Computed values

vdW-DF3-opt2 gives a sheet of TaSe2 (two layers, parallel, Se over a deeper Se) a work function φ of 5.00 eV.
PET-OMat-S (machine-learned potential) predicts that orthorhombic SrCaMgGa₇ [Pmm2] ((1,1) superlattice) has a ΔE_f of -0.39 eV atom⁻¹.
mBEEF predicts that antiperovskite Sc₃InN (remark: doubtful: it includes the strain energy of another functional's geometry) has a ΔE_f of -1.22 eV atom⁻¹.
r2SCAN+D3(BJ)-ATM gives cubic Ag₄SbBi [F-43m] a mean density of states in a window of roughly ±0.4 eV centred on E_F of 0.353 states/eV per atom.
r2SCAN predicts that tetragonal La₂Ir₃NiP₄ [P-4m2] has a mean atomic volume of 16.9 Å3/atom.
PET-OMat-S (machine-learned potential) predicts that alpha-USi₂ has a mean atomic volume of 17.9 Å3/atom. In the lab, it shows a volume of 18.14 Å³/atom (diffraction).
MACE-MPA-0 (machine-learned potential) gives hexagonal KAuAl₂O₄ [P-6m2] ((1,1) superlattice) a ΔE_f of -2.09 eV atom⁻¹.
PBEsol gives Be4CoAl [F-43m] (remark: doubtful) an average high-frequency dielectric constant of 26.52 and an orientationally averaged refractive index in the long-wavelength limit of 5.150.